Simulation summary

| compound | space group | system | theory | remark | result | experiment |
|---|---|---|---|---|---|---|
| β-Y2Si2O7 | C2/m, monoclinic | +1% uniaxial strain parallel to [001] | DFT (PBEsol) | - | volume per atom 13.0 Å³/atom | unstrained Y2Si2O7 (C2/m): volume = 12.91 Å³/atom (100 K, diffraction) |
| Mn2AlB2 MAB phase | - | -0.5% uniaxial strain parallel to [100] | DFT (PBE) | - | longest Al–neighbour distance in the first coordination sphere 2.285 Å; average transverse strain 0.175 % | - |
| ZrGe5N8 | R-3m, rhombohedral | - | DFT-LDA | - | unit-cell parameter a 5.915 Å; lattice parameter c 14.45 Å; ρ 6.446 g/cm3; ⟨d_NN⟩ 1.931 Å | - |
| Cu2ClI | P3m1 | - | PBE+D3(BJ) | doubtful: it includes the strain energy of another functional's geometry | formation energy from the elements -0.30 eV per atom | - |